Simulation summary

Ag8BeAl7O16 (R-3m) by DFT-r2SCAN (remark: the magnetic order is undecided) -> max. atomic moment 0.07 μ_B, μ_0M_s 0.03 T, magnitude of the spin polarization at the Fermi level 49 %, energy of the lowest non-ferromagnetic order relative to the ferromagnetic state 2 meV per magnetic atom
O5RuTa (Cc, #9) by DFT-r2SCAN -> max. atomic moment 1.11 μ_B, μ_0M_s 0.00 T
AlC3V2W2 (P6_3/mmc, #194) by DFT-r2SCAN (remark: the magnetic order is undecided) -> max. atomic moment 0.29 μ_B, μ_0M_s 0.00 T, magnitude of the spin polarization at the Fermi level 0.00 %, energy of the lowest non-ferromagnetic order relative to the ferromagnetic state -1 meV per magnetic atom
Co9H17O21Re (P3m1, #156) by r2SCAN+U+rVV10 (remark: the magnetic order is undecided) -> max. atomic moment 2.64 μ_B, μ_0M_s 0.19 T, energy of the lowest non-ferromagnetic order relative to the ferromagnetic state -1 meV per magnetic atom
MoRe3S2Se4Te2 (P1, #1) by DFT-r2SCAN -> max. atomic moment 0.24 μ_B, μ_0M_s 0.00 T, energy of the lowest non-ferromagnetic order relative to the ferromagnetic state -4 meV per magnetic atom
inverse trirutile Cr2WO6 (P42/mnm) by r2SCAN+U -> max. atomic moment 2.40 μ_B, μ_0M_s 0.00 T, energy of the lowest non-ferromagnetic order relative to the ferromagnetic state -10 meV per magnetic atom [expt.: ordered moment 2.14 μB (for Cr, 4.2 K)]
CoNi3 (P-3m1, #164) by DFT-r2SCAN -> max. atomic moment 2.00 μ_B, μ_0M_s 1.12 T, magnitude of the spin polarization at the Fermi level 71 %, energy of the lowest non-ferromagnetic order relative to the ferromagnetic state 34 meV per magnetic atom [expt.: Co0.25Ni0.75 (alloy, fcc, Fm-3m): saturation moment per atom 0.876 μB (298 K); CoNi3 (alloy, Fm-3m): ordered moment 1.9 μB (for Co, neutron diffuse scattering)]
BCa6H3Mn8Na2O45Si15 (P1, #1) by r2SCAN+U -> max. atomic moment 4.21 μ_B, μ_0M_s 0.00 T, energy of the lowest non-ferromagnetic order relative to the ferromagnetic state -12 meV per magnetic atom